Calculated properties

zinc-blende CdSe [No. 216], biaxially strained by +1.5% in the (111) plane
functional: DFT (LDA)
average volume per atom: 27 Å3/atom
experiment: unstrained CdSe (P63mc): volume = 28.05 Å³/atom (diffraction)

Si-III, biaxially strained by +0.5% in the (111) plane
functional: GFN1-xTB (tight binding)
average volume per atom: 20 Å3/atom
experiment: unstrained Si (Ia-3): volume = 18.26 Å³/atom (diffraction)

LaFeF6 [Fm-3m], +0.8% biaxial strain in the (110) plane
functional: hybrid DFT (HSE06)
average volume per atom: 20 Å3/atom

LaY2Si6 [R-3m]
functional: r2SCAN-L
average volume per atom: 20 Å3/atom